Simulation summary

| compound | space group | system | functional | remark | result | measured |
|---|---|---|---|---|---|---|
| hexagonal CrSi2 | - | [11-20] axis strained uniaxially by +1.5% | hybrid DFT (HSE06) | - | lattice constant a 4.362 Å; lattice constant c 6.259 Å; density 5.182 g/cm³; mean distance to the nearest neighbour 2.435 Å; shortest distance from Si to its first shell of neighbours 2.430 Å; longest distance from Si to its first shell of neighbours 2.546 Å | unstrained CrSi2 (P6222): density 5 g/cm³ (300 K); unstrained CrSi2 (hexagonal, P6222): a = 4.422, c = 6.351 Å |
| cubic LuAl | Pm-3m | - | DFT-LDA | - | elastic constant C44 84.29 GPa; Poisson's ratio (Hill average) 0.277 | - |
| SrMgAg2In2 | P-3m1 | - | PET-MAD-S 1.6 (machine-learned potential) | without LO-TO splitting | highest zone-center phonon frequency 175 cm⁻¹ | - |
| monoclinic HgPbSn2S3Se | Pm | - | PET-OMAD-S (machine-learned potential) | - | shear modulus (Hill average) 14.08 GPa; Young's modulus (Hill average) 38.76 GPa; Poisson's ratio (Hill average) 0.376; longitudinal speed of sound in a polycrystal 3.158 km/s; transverse speed of sound in a polycrystal 1.407 km/s; elastic Debye temperature 164.0 K | - |
| rhombohedral ordered Sr1.5Ca0.5Mg3Ga | R3m | - | PET-OMat-S (machine-learned potential) | - | volume 28.3 Å³ per atom | - |
| orthorhombic ordered Al0.25Ga0.75P0.5As0.25Sb0.25 | Pmm2 | - | GFN1-xTB (tight binding) | - | longitudinal speed of sound in a polycrystal 4.953 km/s; transverse speed of sound in a polycrystal 2.690 km/s; elastic Debye temperature 311.0 K | - |
| tetragonal Co4Ga3Ge | P4/mmm | [110] axis strained uniaxially by +1% | DFT (r2SCAN) | - | lowest optical phonon at the zone centre (negative if imaginary) 63.04 cm⁻¹ | - |
| triclinic HfSnPtSeS5 | P1 | - | rVV10 | - | bulk modulus 35 GPa | - |
| AlSb | - | -1.2% (001) biaxial strain | hybrid DFT (HSE06) | - | volume 29.0 Å³ per atom | unstrained AlSb (F-43m): volume 28.86 Å³/atom (diffraction) |
| orthorhombic Sc3SiTe2 | Immm | - | DFT (PBEsol) | - | lowest optical phonon at the zone centre (negative if imaginary) 68.18 cm⁻¹ | - |
| ZrNb5C6 | P4/mmm | - | WC | doubtful: it includes the strain energy of another functional's geometry | formation energy -0.71 eV per atom | - |
| tetragonal Ga4N3P | I-42m | - | PBEsol on HSE06 bands + SOC | doubtful | hole mobility at 300 K (mean over directions) 65.32 cm²/(V s); hole mobility at 300 K (in the basal plane) 71.75 cm²/(V s); hole mobility at 300 K (along c) 52.47 cm²/(V s) | - |
| orthorhombic Sr2Mg4Pt2SnPb | Amm2 | - | DFT (PBEsol) | - | volume 24.5 Å³ per atom | - |
| trigonal Al3AsSb2 | P3m1 | - | DFT (PBEsol) | - | bulk modulus 58 GPa | - |
| Ta2Ni | I4/mmm | - | HSE12s | - | volume 15.4 Å³ per atom | Ta2Ni (I4/mcm): volume 15.69 Å³/atom (diffraction) |
| monoclinic CaTi2O5 | C2 | - | hybrid DFT (HSE06) | doubtful: the cell isn't fully relaxed | formation energy -3.23 eV per atom | - |